DFT results

DFT-PBEsol run on TaV5Nb [P-1] finished: average volume per atom = 14.4 Å³/atom
PET-MAD-S 1.6 (machine-learned potential) run on Zr2SiC [P63/mmc, #194] finished: average volume per atom = 16.3 Å³/atom
SevenNet-l3i5 (machine-learned potential) run on Ba3SrNb2O9 [P63/mmc, #194], (0001) biaxial strain, ε = +1% finished: average volume per atom = 17.5 Å³/atom; vs lab value: unstrained Ba3SrNb2O9 (P63/mmc): volume = 16.33 Å³/atom (diffraction)
PET-OMAD-S (machine-learned potential) run on K2CdSnCl6 [R3] finished: average volume per atom = 28.9 Å³/atom
rMS-RPBEl run on Pt3ZrO [Pm-3m, #221] finished: average volume per atom = 15.7 Å³/atom
HSEsol run on Pd2AuSn [P4/mmm, #123] (remark: doubtful: it relaxed to a cell whose proportions differ from the given one's by over 8%) finished: average volume per atom = 16.3 Å³/atom
r2SCAN+D3(BJ) run on C5F3BrOS [P21/c] (remark: doubtful: it relaxed to a cell whose proportions differ from the given one's by over 8%) finished: average volume per atom = 15.8 Å³/atom
PBEsol+D3 run on sellaite (MgF2) finished: average volume per atom = 10.8 Å³/atom; vs lab value: volume = 10.88 Å³/atom (diffraction)
MACE-MPA-0 (machine-learned potential) run on Sr4WSnO8 [P4/mmm, #123], uniaxially strained by +4.5% along [100] finished: average volume per atom = 15.4 Å³/atom
DFT-PBEsol run on Cu2HPO4 [P1] finished: average volume per atom = 11.7 Å³/atom
DFT-PBEsol run on LaSb [P4/mmm, #123] finished: average volume per atom = 29.0 Å³/atom; vs lab value: LaSb (Fm-3m): volume = 34.35 Å³/atom (diffraction)
DFT-PBEsol run on Ag6SnSO8 [I41/amd], +2% biaxial strain in the (110) plane finished: average volume per atom = 14.3 Å³/atom
rVV10 run on CTe2 [Pbcn, #60] finished: average volume per atom = 33.7 Å³/atom
r2SCAN+rVV10 run on PbO [P4/nmm] finished: average volume per atom = 18.4 Å³/atom; vs lab value: volume = 19.83 Å³/atom (295 K, diffraction)
hybrid DFT (HSE06) run on ZnAg3 [Pm-3m, #221] finished: average volume per atom = 16.9 Å³/atom
LDA+U run on ordered Mg0.5Zn0.5O [P3m1, #156], uniaxially strained by -3% along [11-20] finished: average volume per atom = 11.0 Å³/atom
GAM run on Ta [Im-3m, #229], (111) biaxial strain, ε = +1% finished: average volume per atom = 18.6 Å³/atom; vs lab value: unstrained Ta (Im-3m): volume = 18.06 Å³/atom (diffraction)
r2SCAN+D3(BJ) run on C4H6N2O2Ge [Pmmn, #59] finished: average volume per atom = 11.0 Å³/atom
SevenNet-0 (machine-learned potential) run on V4CrSi3 [I4/mcm, #140] finished: average volume per atom = 12.9 Å³/atom
rigid-ion Morse (force field) run on Sr2SnTiO6 [P4/mmm, #123] finished: average volume per atom = 12.8 Å³/atom
DFT-PBEsol run on MgLa2SnO6 [R-3, #148] finished: average volume per atom = 12.8 Å³/atom
DFT-PBEsol run on GaBN2 [P3m1, #156], (0001) biaxial strain, ε = +1% finished: average volume per atom = 8.7 Å³/atom
DFT-PBEsol run on Cs3K2AuBi2 [R-3m, #166] finished: average volume per atom = 41.6 Å³/atom
r2SCAN0 run on BaZrO3 [I4/mcm, #140] finished: average volume per atom = 14.7 Å³/atom; vs lab value: BaZrO3 (Pm-3m): volume = 14.73 Å³/atom (diffraction)
BEEF-vdW run on Sr2HgAsSb [Cmc21, #36], (001) biaxial strain, ε = +0.5% finished: average volume per atom = 32.8 Å³/atom
DFT (r2SCAN) run on In2AlAsN4 [Pm, #6] finished: average volume per atom = 14.1 Å³/atom
WC run on K6AsBi [P-6m2, #187], (10-10) biaxial strain, ε = +1% finished: average volume per atom = 40.8 Å³/atom
DFT-PBEsol run on Au3Mg4 [I4/mmm, #139] finished: average volume per atom = 18.2 Å³/atom
PET-OMAD-S (machine-learned potential) run on Ti8CdCu3 [C2/m, #12] finished: average volume per atom = 15.6 Å³/atom
DFT-PBEsol run on Y2GdScS6 [C2/m, #12] finished: average volume per atom = 21.4 Å³/atom
DFT-PBEsol run on CoNiAg [P3m1, #156] finished: average volume per atom = 12.6 Å³/atom
DFT-PBEsol run on Hg2Zn3Se3Te2 [Cm, #8] finished: average volume per atom = 27.0 Å³/atom